{"compound": "rhombohedral SnPS3", "space_group": "R-3", "system": "under uniaxial strain of -3% in the [11-20] direction, other dimensions fixed", "method": "r2SCAN+rVV10", "remark": "without LO-TO splitting", "highest-frequency Γ mode without LO–TO splitting [cm⁻¹]": 572}
{"compound": "tetragonal NbIr2Pt", "space_group": "P4/mmm", "method": "HISS", "DOS within ~0.4 eV of EF [states/eV per atom]": 0.389, "frequency of the highest optical mode at Γ in the computed cell [cm⁻¹]": 210.3, "ΔE_mix vs. Pm-3m NbIr3 and Pm-3m NbPt3 [meV/atom]": 19.31}
{"compound": "monoclinic Ti4S3O3", "space_group": "C2", "method": "DFT (LDA)", "DOS within ~0.2 eV of EF [states/eV per atom]": 0.722, "largest atomic spin magnetic moment [μB]": 0.000}
{"compound": "orthorhombic CrAg5", "space_group": "Cmmm", "method": "DFT (LDA)", "net magnetization [μB per atom]": 0.70}
{"compound": "Y2InCu3O6", "space_group": "C2/m", "method": "r2SCAN+D3(BJ)-ATM", "remark": "doubtful", "directionally averaged hole effective mass (harmonic mean) [m_0]": 2.619}
{"compound": "rhombohedral zinc sulfide", "space_group": "R3m", "system": "ε_biax = +4.5% in the (0001) plane", "method": "DFT-PBEsol", "remark": "without LO-TO splitting", "highest-frequency Γ mode without LO–TO splitting [cm⁻¹]": 325, "measured": "unstrained ZnS (F-43m): highest zone-centre phonon 277 cm⁻¹ (Raman scattering at room temperature)"}
{"compound": "tetragonal AgHg2GaTe4", "space_group": "I-42m", "method": "AM05", "cell volume per atom [Å³/atom]": 32.5}
{"compound": "tetragonal Au2InSn", "space_group": "I-4m2", "method": "DFT-PBEsol", "theoretical density [g/cm^3]": 12.77, "nearest-neighbor distance averaged over all atoms [angstrom]": 3.014, "a [angstrom]": 4.262, "unit-cell parameter c [angstrom]": 8.983, "average In-site bond length (12 nearest neighbors) [angstrom]": 3.069}